First-principles data

According to PBEsol+U, KAlTi2O6 (space group Pmm2) (remark: doubtful) has a hole mass (harmonic mean over directions) of 2.721 m_e.
At the PBEsol level, HfZr3O8 (space group Pm) shows a volume of 11.7 Å³/atom.
At the PBE+D3(BJ) level, W3MoSe8 (space group #25) shows a longest distance from Mo to its first shell of neighbours of 2.531 Å.
According to r²SCAN, CdZn5S6 (space group P3m1) has a volume of 20.5 Å³/atom.
According to HSE06, a 2D sheet of TiOBr (remark: doubtful: this k-mesh is coarse for a metal) has a work function of 4.60 eV.
At the r2SCAN+rVV10 level, In3P2Sb (space group #156) (remark: doubtful: it includes the strain energy of another functional's geometry) shows a formation energy of -0.24 eV/atom.
At the PET-OMat-S (machine-learned potential) level, wurtzite HgS (space group P63mc) (started as wurtzite) shows an elastic constant C44 of 14.01 GPa, an energy relative to the P63mc (form 1) structure of -0.14 meV/atom, a Poisson's ratio (Hill average) of 0.356, a longitudinal speed of sound in a polycrystal of 3.163 km/s, a transverse speed of sound in a polycrystal of 1.496 km/s and an elastic Debye temperature of 167.0 K. Experiment gives HgS (cinnabar, P3121) a longitudinal speed of sound of 2.4 km/s and a transverse speed of sound of 1.27 km/s. Experiment gives HgS (phase not stated) a Debye temperature of 152 K (calorimetric, extrapolated to 0 K).
According to HSE06, wurtzite InAs (space group P63mc) (+1% biaxial strain in the (0001) plane) has a computed band gap of 0.47 eV. Experiment gives InAs (wurtzite, P63mc) a band gap of 0.48 eV (nanostructure, 10 K, polarized photocurrent spectroscopy).
At the r²SCAN level, β-tridymite SiO2 (remark: doubtful) shows a hole mass (harmonic mean over directions) of 1.471 m_e.
According to PBEsol, Zn2TeSe (space group #166) (at the lattice parameters of Mn2TeSe) has a density of states within about 0.2 eV of the Fermi level of 0.364 states/eV per atom and a mean Fermi velocity of 5.634 10⁵ m/s.
According to PBE, Ti4W3IrSi8 (space group Pm) (at 4 GPa) has a density of states within about 0.4 eV of the Fermi level of 0.614 states/eV per atom.
At the PBE level, HfWO5 (space group #6) (under biaxial strain of -1% in the (001) plane) shows a volume of 13.8 Å³/atom.
According to r²SCAN, ZnO (space group #123) (under biaxial strain of -3% in the (001) plane, other dimensions fixed) (remark: doubtful: the gap is so narrow that the bands may be crossed or inverted) has a computed band gap of 0.14 eV. Experiment gives unstrained ZnO (P63mc) a band gap of 3.4 eV.
At the PET-OMat-S (machine-learned potential) level, CoNiCu2 (space group #25) (+1.5% uniaxial strain parallel to [001]) shows an energy relative to the unstrained cell of 1.586 meV/atom and a uniaxial stress, positive in tension of 2.980 GPa.
According to LDA, VSnS3Se (space group #11) (+1.5% uniaxial strain parallel to [001]) has a density of states within about 0.4 eV of the Fermi level of 0.595 states/eV per atom, a spin polarisation near the Fermi level of 39.12 % and a largest spin moment on one atom of 0.931 μB.
According to PBE, CuScSe2 (space group #122) has a computed smallest direct gap of 1.319 eV.
According to PBEsol, EuMg2Bi2 (space group P-3m1) (+1.6% biaxial strain in the (0001) plane) has a net magnetic moment of 1.40 μB/atom. As measured, unstrained EuMg2Bi2 (trigonal CaAl2Si2-type, P-3m1) has a saturation moment per atom of 1.36 μB (single crystal, 2 K, SQUID magnetometry).
At the PBE+U level, CoMn2O5 (space group #38) shows a volume of 11.2 Å³/atom.
According to PBE, GeSi7 (space group #38) (under 1.5 GPa) has a computed smallest direct gap of 0.610 eV.
According to PBEsol+D3(BJ), Sb2Se3 (space group #62) (+1.5% uniaxial strain parallel to [010]) (remark: doubtful) has a mean electron effective mass of 0.16 m_e. In experiments on unstrained Sb2Se3 (Pnma), the electron mass is 2.2 m_e.
According to GW (G0W0 from PBEsol), anatase HfO2 (space group #141) has a computed band gap of 6.48 eV. Experiment gives HfO2 (phase not stated) a band gap of 6.0 eV (gate dielectric).
At the rVV10 level, B6N5As (space group #155) (remark: without LO-TO splitting) shows a highest zone-center phonon frequency of 1419 cm-1.
According to PET-OMat-S (machine-learned potential), Fe4PbSi3 (space group R3) has a lowest optical phonon at the zone centre (negative if imaginary) of 98.03 cm⁻¹.
At the r²SCAN level, Au2CuSn3 (space group #194) (under biaxial strain of -0.75% in the (0001) plane) shows a lattice constant a of 4.257 Å, a lattice constant c of 16.25 Å, a density of 10.59 g/cm³, a mean distance to the nearest neighbour of 2.698 Å, a shortest distance from Cu to its first shell of neighbours of 2.622 Å and a longest distance from Cu to its first shell of neighbours of 2.735 Å.
According to PBEsol, CuPt-ordered In2PAs (space group R3m) has an energy relative to the P3m1 structure of -6.41 meV/atom.
According to PBE, Hg5SSe3Te (space group #44) has a volume of 31.0 Å³/atom.
At the r2SCAN+rVV10 level, Nb2MoRu3Si3 (space group #38) shows a density of states within about 0.2 eV of the Fermi level of 0.657 states/eV per atom.
At the Stillinger-Weber (force field) level, a 2D sheet of WMoS4 (uniaxially strained in-plane by +2%, normal to a shortest lattice vector) shows an energy relative to the unstrained cell of 3.819 meV/atom and a uniaxial stress, positive in tension of 2.134 N/m.
At the PBEsol level, MnHg2Pb2 (space group #69) shows a density of 11.47 g/cm³, a mean distance to the nearest neighbour of 2.735 Å, a lattice constant a of 6.383 Å, a lattice constant b of 8.876 Å and a mean distance from the Pb site to its 2 nearest neighbours of 2.737 Å.
At the PBEsol level, InGa3N4 (space group #115) shows an elastic Debye temperature of 531.2 K.
According to SevenNet-0 (machine-learned potential), Ta2NbC3 (space group #38) has a lowest optical phonon at the zone centre (negative if imaginary) of 56.45 cm⁻¹.
At the r²SCAN level, cubic LuH2 (remark: without LO-TO splitting) shows a highest zone-center phonon frequency of 1217 cm-1. Experiment gives LuH2 (Fm-3m) a highest zone-centre phonon of 1200 cm⁻¹ (powder, Raman spectroscopy).